Computed values

| Compound | Symmetry | System | Theory | Result | observed |
|---|---|---|---|---|---|
| stannous oxide | - | 2D form | DFT (PBEsol) | a 3.348 angstrom; nearest-neighbor distance averaged over all atoms 2.131 angstrom; separation of the outermost nuclei along the surface normal 2.676 angstrom; shortest Sn–neighbor distance in the first coordination shell 2.131 angstrom; longest center-to-vertex distance in the Sn coordination polyhedron 2.164 angstrom | - |
| MoVTe$_{4}$ | P$\bar{6}$m2, #187 | - | rev-vdW-DF2 | a 3.559 angstrom; c-axis length 13.78 angstrom; theoretical density 7.223 g/cm^3; nearest-neighbor distance averaged over all atoms 2.716 angstrom | - |
| tetragonal CsPb$_{2}$Cl$_{5}$ | - | at 3 GPa | DFT (PBEsol) | a 7.858 angstrom; c-axis length 13.48 angstrom; theoretical density 5.783 g/cm^3; nearest-neighbor distance averaged over all atoms 2.872 angstrom; shortest Pb–neighbor distance in the first coordination shell 2.776 angstrom; longest center-to-vertex distance in the Pb coordination polyhedron 3.048 angstrom | CsPb2Cl5 (I4/mcm) at ambient pressure: a = 8.13, c = 14.767 Å (powder XRD) |
| BaO4VZn | I4mm | P = 5 GPa | DFT-LDA | a 3.732 angstrom; c-axis length 12.88 angstrom; theoretical density 5.883 g/cm^3; nearest-neighbor distance averaged over all atoms 1.992 angstrom; shortest Zn–neighbor distance in the first coordination shell 2.238 angstrom; longest center-to-vertex distance in the Zn coordination polyhedron 2.238 angstrom | - |
| SrHoMn$_{2}$O$_{6}$ | Pmn2$_{1}$, #31 | - | PBE+U | a 7.639 angstrom; lattice parameter b 5.574 angstrom; c-axis length 5.442 angstrom | - |
| B1 magnesium telluride | - | started as rocksalt | PBE+D3(BJ) | a 5.878 angstrom; theoretical density 4.969 g/cm^3; nearest-neighbor distance averaged over all atoms 2.939 angstrom; smallest separation between any magnesium atom and another atom 2.939 angstrom | MgTe (wurtzite, P63mc): density = 3.85 g/cm³ |
| Sr$_{2}$TiN$_{2}$Br$_{2}$ | I4/mmm, #139 | at 10 GPa | DFT (PBEsol) | a 4.013 angstrom; c-axis length 14.73 angstrom; theoretical density 5.753 g/cm^3; nearest-neighbor distance averaged over all atoms 2.353 angstrom; shortest Sr–neighbor distance in the first coordination shell 2.546 angstrom; longest center-to-vertex distance in the Sr coordination polyhedron 2.546 angstrom | - |
| TaNbP2 | P-6m2 | at 16 GPa | r2SCAN meta-GGA | a 3.228 angstrom; c-axis length 6.567 angstrom; theoretical density 9.409 g/cm^3; nearest-neighbor distance averaged over all atoms 2.483 angstrom; shortest P–neighbor distance in the first coordination shell 2.483 angstrom; longest center-to-vertex distance in the P coordination polyhedron 2.484 angstrom | - |
| Fe3SnGe | R3m | -1.5% biaxial strain in the (0001) plane | DFT (PBE) | a 5.106 angstrom; c-axis length 19.49 angstrom; theoretical density 8.128 g/cm^3; nearest-neighbor distance averaged over all atoms 2.532 angstrom; shortest Sn–neighbor distance in the first coordination shell 2.562 angstrom; longest center-to-vertex distance in the Sn coordination polyhedron 2.782 angstrom | - |
| Cd$_{3}$Sn$_{2}$MgO$_{6}$ | P4mm, #99 | at 6 GPa | rVV10 | a 4.053 angstrom; c-axis length 10.66 angstrom; theoretical density 6.593 g/cm^3; nearest-neighbor distance averaged over all atoms 2.199 angstrom; shortest Cd–neighbor distance in the first coordination shell 2.185 angstrom; volume change -13.40 % | - |
| Ru$_{2}$Co$_{2}$CuAl$_{3}$ | P2/m, #10 | -1.5% biaxial strain in the (001) plane | DFT (PBE) | a 5.734 angstrom; lattice parameter b 2.909 angstrom; c-axis length 6.580 angstrom; theoretical density 7.778 g/cm^3; nearest-neighbor distance averaged over all atoms 2.503 angstrom; shortest Co–neighbor distance in the first coordination shell 2.485 angstrom | - |
| Ga$_{3}$B$_{2}$As$_{4}$Sb | R3m, #160 | +1% biaxial strain in the (0001) plane | DFT (PBE) | a 3.910 angstrom; c-axis length 47.95 angstrom; theoretical density 5.119 g/cm^3; nearest-neighbor distance averaged over all atoms 2.297 angstrom; shortest B–neighbor distance in the first coordination shell 2.080 angstrom; longest center-to-vertex distance in the B coordination polyhedron 2.342 angstrom | - |